MgCr2O4 in Cmcm; revPBE+D3; elastic constant C33 369 GPa; elastic constant C44 120 GPa; elastic constant C66 125 GPa
triclinic CuO₄W in #2; DFT (PBEsol); isotropic shear modulus 52.0 GPa; isotropic Young's modulus 134 GPa; isotropic Poisson's ratio 0.286; elastic constant C11 172 GPa; elastic constant C12 107 GPa; elastic constant C13 100 GPa
chalcopyrite CuGaTe₂; DFT (PBEsol); energy of formation -0.23 eV/atom; vs experiment: formation enthalpy = -168.2 kJ/mol
rock-salt SrO in Fm-3m; vdW-DF3-opt2; TO phonon at Γ 213 cm⁻¹; vs experiment: zone-centre TO phonon = 229 cm⁻¹
orthorhombic CsHgSe₃Y in #63; HSE06 hybrid DFT; energy of formation -1.42 eV/atom
black orthorhombic CsI₃Pb; PBE0; volume 49.3 Å³/atom; vs experiment: volume = 47.46 Å³/atom (295 K, diffraction)
tetragonal Ge₃Ru₂, r2SCAN-optimized structure; DD-r2SCANH with spin-orbit coupling; calculated band gap 0.63 eV; vs experiment: band gap = 0.34 eV (high-temperature, thermal gap)
orthorhombic BaCuO₅Y₂ in #62; HSEsol; spin moment of Cu 0.70 μB; vs experiment: ordered moment = 0.55 μB (orthorhombic Pnma, for Cu, neutron diffraction)